First-principles data

According to Stillinger-Weber (force field), CdS (P3m1) (-3% biaxial strain in the (0001) plane) has a volume of 23.7 Å³/atom. When unstrained CdS (F-43m) is measured, the volume is 24.81 Å³/atom (diffraction).

At the LDA level, an isolated sheet of HgSnTeSe (uniaxial strain of -1.5% in the sheet plane, transverse to the shortest primitive vector) (remark: doubtful: the k-mesh, or the interpolation on it, may be too coarse) shows a density of states N(E) averaged over approximately EF ± 0.2 eV of 0.428 states/eV per atom.

According to r2SCAN, a sheet of TaSe2 has a workfunction of 4.78 eV.

At the rev-vdW-DF2 level, Sn₂Ge₂SeSTe₂ (Pm) (+3% (001) biaxial strain) shows a longest Sn bond length in the first coordination shell of 2.948 Å and an ε⊥ (normal to the (001) plane) of -3.181 %.